compound  symmetry  functional  result  lab value
C₄H₂₀FO₄P  I4₁/a  r2SCAN+rVV10  B0 19 GPa  -
Na₂Ca₃Si₆O₁₆  P-1  r2SCAN  atomic volume 13.3 Å^3/atom  volume = 12.95 Å³/atom (diffraction)
Rh5Ga4Sn  P4/mmm  r2SCAN  principal EFG component Vzz at the Sn site -11.4 ×10²¹ V/m²; ηQ(Sn) 0.00  -
titanium tin carbide (Ti₆Sn₂C)  P-3m1  r2SCAN  atomic volume 16.5 Å^3/atom  -